DFT results

Compound & Symmetry & Case & experiment & Functional & Remark & Calculated band gap [eV] \\
\hline
alpha-tin monoxide & - & - & band gap = 0.7 eV & HSE06 & doubtful & 0.25 \\
Ca4PCl5 & C2/m & -1% uniaxial strain along [100] & - & DD-PBE0 & - & 3.90 \\
Sn₃Ge₄C & P3m1, trigonal & uniaxial strain ∥ [0001]: -1% & - & HSE03 & - & 0.00 \\
CsRbLi₂Zn₂O₄ & C222, orthorhombic & - & - & DD-r2SCANH+SOC & - & 5.51 \\